## CrHg<sub>8</sub>P<sub>15</sub> [P3m1]
DFT-r2SCAN results
magnetization M: 0.0 μ_B/atom

## Er<sub>2</sub>ScAs<sub>3</sub> [Immm], H<sub>i</sub>
r2SCAN+rVV10 results
remark: 4f moments left out
binding energy of an extra hydrogen atom to the host lattice: -0.97 eV
volume change on inserting one H atom: 1.2 Å³
change in total cell magnetisation on addition of one hydrogen atom: 0.00 Bohr magnetons

## 4H-zinc sulfide
DFT-r2SCAN results
density: 4.13 g/cc
signed distance to the hull of all other phases (positive above): -598 meV/atom
cohesive energy of the solid: 3.19 eV/atom
measured: ZnS (phase not stated): cohesive energy = 147 kcal/mol (four-coordinate structure); ZnS (wurtzite, P63mc): density = 4.09 g/cm³ (natural mineral)

## Zr<sub>30</sub>Ag<sub>5</sub>In<sub>12</sub>Ga [I422]
DFT-r2SCAN results
calculated E<sub>gap</sub>: 0.0 eV

## BaMgI<sub>4</sub> [I4<sub>1</sub>/a]
DFT-HSE06 results
calculated E<sub>gap</sub>: 4.4 eV

## cubic gallium arsenide
r2SCANh results
calculated E<sub>gap</sub>: 1.5 eV
measured: band gap = 1.42 eV (zincblende, 297 K, earlier measurement quoted from literature)

## Ba7YF17 [F-43m], (111) surface, another cut
DFT-r2SCAN results
specific surface energy: 0.4 J/m^2

## W<sub>3</sub>ReC<sub>4</sub> [P-6m2]
DFT-r2SCAN results
bulk elastic modulus: 414 GPa

## Cu<sub>2</sub>MoO<sub>4</sub> [I4<sub>1</sub>/amd]
r2SCAN+U results
magnetization M: 0.0 μ_B/atom

## CaTh(BO<sub>3</sub>)<sub>2</sub> [R-3]
DFT-r2SCAN results
ΔH<sub>f</sub>: -3.3 eV/atom

## PrRh4B4 [No. 137]
DFT-r2SCAN results
density: 9.18 g/cc
signed distance to the hull of all other phases (positive above): 60 meV/atom
N(E<sub>F</sub>): 0.52 per eV per atom

## Ca<sub>3</sub>La<sub>3</sub>RuPd<sub>5</sub>Sn<sub>3</sub> [Amm2]
DFT-r2SCAN results
calculated E<sub>gap</sub>: 0.0 eV

## Na2In2SiSe6 [Cc]
r2SCAN+rVV10 results
magnetization M: 0.0 μ_B/atom

## ordered W<sub>0.5</sub>Mo<sub>0.5</sub>S<sub>2</sub> [P-6m2]
r2SCAN+rVV10 results
ΔH<sub>f</sub>: -1.0 eV/atom

## Lu2WO6 [P42/mnm]
DFT-r2SCAN results
magnetization M: 0.0 μ_B/atom

## Y3Pa3Ge2Si9 [Pmma]
DFT-r2SCAN results
shear elastic modulus: 54 GPa
Young's modulus E: 140 GPa

## (001)-oriented Sm<sub>2</sub>RuSi surface [Amm2]
DFT-r2SCAN results
specific surface energy: 0.9 J/m^2

## YCu31O48 [R3]
r2SCAN+U results
cell volume per atom: 10 Å^3/atom

## Ti2SnB2 [P-6m2]
DFT-r2SCAN results
cell volume per atom: 13 Å^3/atom

## Li<sub>29</sub>MgZnO(CN<sub>2</sub>)<sub>15</sub>(NH<sub>2</sub>) [Cm]
DFT-r2SCAN results
shear elastic modulus: 15 GPa
Young's modulus E: 41 GPa

## AgFe(CO<sub>3</sub>)(SeO<sub>3</sub>) [R3], (0001) slab
r2SCAN+U+rVV10 results
remark: may be polar
specific surface energy: 0.6 J/m^2

## Ag<sub>6</sub>Be<sub>3</sub>Sn<sub>2</sub>MoTe<sub>11</sub>Cl [Cm]
r2SCAN+rVV10 results
ΔH<sub>f</sub>: -0.1 eV/atom

## defect stannite cadmium indium telluride
r2SCAN+rVV10 results
bulk elastic modulus: 30 GPa

## W<sub>2</sub>Pt<sub>2</sub>C [P-3m1]
DFT-r2SCAN results
ΔH<sub>f</sub>: 0.0 eV/atom

## W<sub>7</sub>Tc<sub>5</sub>Zn<sub>2</sub>Si<sub>22</sub> [Cmmm]
DFT-r2SCAN results
cell volume per atom: 13 Å^3/atom

## TaNi<sub>5</sub>Be<sub>2</sub> [Cmmm]
DFT-r2SCAN results
magnetization M: 0.0 μ_B/atom

## K<sub>2</sub>ZnZrSe<sub>4</sub> [C2/m]
r2SCAN+rVV10 results
magnetization M: 0.0 μ_B/atom

## Hf<sub>2</sub>Zr<sub>4</sub>Ru<sub>7</sub>Ag<sub>2</sub> [I4/mmm]
DFT-r2SCAN results
density: 10.72 g/cc
cohesive energy of the solid: 6.21 eV/atom
N(E<sub>F</sub>): 0.262 per eV per atom

## (111)-oriented Cu<sub>12</sub>Si surface [Im-3]
DFT-r2SCAN results
WF: 4.6 eV

## Sc2SiAs [I41/amd]
DFT-r2SCAN results
magnetization M: 0.0 μ_B/atom

## CsNb<sub>3</sub>O<sub>6</sub> [Cm]
DFT-HSE06 results
calculated smallest direct gap: 1.82 eV

## La<sub>3</sub>As<sub>2</sub>Se [Immm]
DFT-r2SCAN results
ΔH<sub>f</sub>: -2.0 eV/atom